DFT results

CsCl-type CsH (Pm-3m), (110) surface, 21.8 Å film; PBE+D3(BJ) (remark: doubtful: it includes the strain energy of another functional's geometry); surface energy γ: 0.25 J m-2
HZO (HfZrO4) (No. 115), neutral O vacancy defect (next to 2 Zr), biaxial ε_∥ = -1% on (001), 24 atoms/cell; rSCAN; calculated width of the largest electronic gap close to E_F: 3.003 eV; calculated E_gap (HOMO-LUMO): 1.387 eV
MgNP3Si2Zn (No. 1); PBE (remark: doubtful); reciprocal of the direction-averaged inverse hole effective mass: 0.662 m₀
cubic Laves phase Au2Pb, neutral Au vacancy defect, 24-atom simulation cell, Pb-rich chemical potentials; PBE; E_form: 0.54 eV
BiSbTe3 (No. 11), ultrathin sheet, 2L; SCAN; ionization potential (IP): 4.91 eV
AlAs2Ga2Sb (No. 44), (100) slab, t_film = 4.1 Å; PBEsol; calculated E_g^dir: 1.029 eV
pyrite-type magnesium ditelluride (No. 205); PBE (remark: doubtful: it includes the strain energy of another functional's geometry); E_form: -0.58 eV per atom
LaY (No. 160), (11-20) slab, t_film = 3.7 Å; PBE; surface energy γ: 0.99 J m-2
AlAs2Ga3P2 (No. 6); rev-vdW-DF2; atomic volume: 22.2 Å3/atom
Ag2Y3, (100) slab, ~8 Å thick; PBE; lattice constant a: 3.765 Å; lattice parameter b: 8.341 Å; mean nearest-neighbour distance: 2.983 Å; thickness between the outermost atoms: 6.244 Å
Au2BaMn (No. 123), (110) slab, t_film = 9.7 Å; rVV10; magnetic moment per atom: 1.10 μB/atom
zincite (zinc oxide), (10-10) slab, t_film = 14.2 Å; PBE; ionization potential (IP): 5.82 eV; vs measured: ionisation energy = 8 eV ((10-10) face)